1. BaCd2CTe [P3m1], Sb substituting for Te, 1 in 6: GGA-PBE substitution energy 1.25 eV
2. Pb2ZrTiO6 [Fm-3m]: GGA-PBEsol (remark: doubtful) mean electron mass 0.71 electron masses
3. modified-fluorite ruthenium dioxide: GGA-PBEsol lattice constant a 4.817 Å [experimental value: a = 4.859 Å (time-of-flight neutron powder diffraction)]
4. (100) hafnium silicate surface [P$\bar{4}$2$_{1}$m, #113], film thickness 4.5 Å: GGA-PBEsol electron affinity 3.35 eV
5. AlInN$_{2}$ [I$\bar{4}$2d, #122]: HSE06@PBE computed widest gap near the Fermi level 2.509 eV, computed gap between filled and empty levels 2.509 eV [experimental value: Al0.5In0.5N (alloy, wurtzite, P63mc): optical gap = 2.56 eV (film, sputtered on sapphire, degenerate n-type 10^20-10^21 cm-3, Burstein-Moss shifted)]
6. NiBe, slab cut parallel to the (110) plane, ~11 Å thick: GGA-PBEsol work function 5.28 eV
7. GaCuSSe [P3m1, #156]: r²SCAN density of states within about 0.4 eV of the Fermi level 0.211 states/eV per atom
8. IrSbS [Pmn2$_{1}$, #31]: PW91 computed band gap 0.52 eV
9. (100) Zn$_{2}$MgO$_{3}$ surface [C2/m, #12], film thickness 13.4 Å: PBE+D3(BJ) (remark: doubtful: it includes the strain energy of another functional's geometry) surface energy 2.16 J/m²
10. Y$_{2}$GeSiO$_{7}$ [Cm, #8]: GGA-PBE lattice constant a 6.984 Å, lattice constant b 9.151 Å, lattice constant c 4.907 Å
11. BaLi2GeS4 [I-42m], (100) surface, 13.4 Å film: r²SCAN mean distance to the nearest neighbour 2.397 Å, distance between the film's outermost nuclei 12.67 Å, shortest distance between two atoms 2.191 Å
12. (001) FeB-type manganese monoboride surface [Pnma, #62], film thickness 6.1 Å: MACE-MPA-0 (machine-learned potential) surface energy 2.98 J/m²